First-principles data

r²SCAN run on CuPt-ordered InAlP2 (space group R3m), (11-20) surface, 8.1 Å film finished: theoretical smallest direct gap = 2.079 eV; vs experimental value: In0.5Al0.5P (zincblende random alloy, F-43m): smallest direct gap = 2.6 eV (film, low-temperature optical absorption)
r2SCAN+D3(BJ) run on In2TeSe (space group R3m) finished: theoretical smallest direct gap = 0.518 eV
AM05 run on rock-salt CdO, (001) slab, 4.7 Å slab (remark: doubtful: the gap is so narrow that the bands may be crossed or inverted) finished: theoretical smallest direct gap = 1.410 eV; vs experimental value: CdO (Fm-3m): smallest direct gap = 2.22 eV (polycrystal, optical, degenerate n-type, annealed at 800 C, Burstein-shifted, photocurrent spectroscopy)
PBE0@PBE run on rutile SnO2 (space group P42/mnm) finished: theoretical smallest direct gap = 3.547 eV; vs experimental value: band gap = 3.6 eV (n-type)
GGA-PBEsol run on CdZnO2 (space group R3m), (11-20) surface, 8.4 Å film finished: theoretical smallest direct gap = 0.754 eV
revTPSS run on Janus SnSSe, free-standing 2D crystal, number of layers: 4 finished: theoretical smallest direct gap = 0.948 eV
HSE06@PBE run on GeSiO4 (space group Cmmm), (010) slab, 15.3 Å slab finished: theoretical smallest direct gap = 4.236 eV
GGA-PBE run on phenacite-type Ge3N4 finished: theoretical smallest direct gap = 2.425 eV
HSE06@PBE run on LiAlS2 (space group R3m), (11-20) slab, 5.7 Å slab finished: theoretical smallest direct gap = 3.107 eV
GLLB-SC run on HfGeTe4 (space group Cmc21), (110) slab, 7.7 Å slab finished: theoretical smallest direct gap = 1.276 eV
HSE06@PBE run on MgZnSSe (space group P3m1), (11-20) slab, 4.1 Å slab finished: theoretical smallest direct gap = 4.062 eV
HSE run on Bi2Te3 (space group R-3m) finished: theoretical smallest direct gap = 0.553 eV; vs experimental value: smallest direct gap = 0.18 eV
PW91 run on InGaPAs (space group P3m1), (11-20) surface, 8.1 Å film finished: theoretical smallest direct gap = 1.585 eV
HSE06@PBE run on Ga3P2As (space group Cmc21), (110) slab, 7.6 Å slab finished: theoretical smallest direct gap = 2.649 eV
HSE06@PBE run on chalcopyrite ZnSiP2, (110) slab, 17.2 Å slab finished: theoretical smallest direct gap = 1.847 eV; vs experimental value: bulk ZnSiP2 (chalcopyrite, I-42d): smallest direct gap = 2.98 eV (A transition, pseudodirect material)
HSE06@PBE run on Na2HCl (space group R-3m), (11-20) slab, 3.7 Å slab finished: theoretical smallest direct gap = 4.522 eV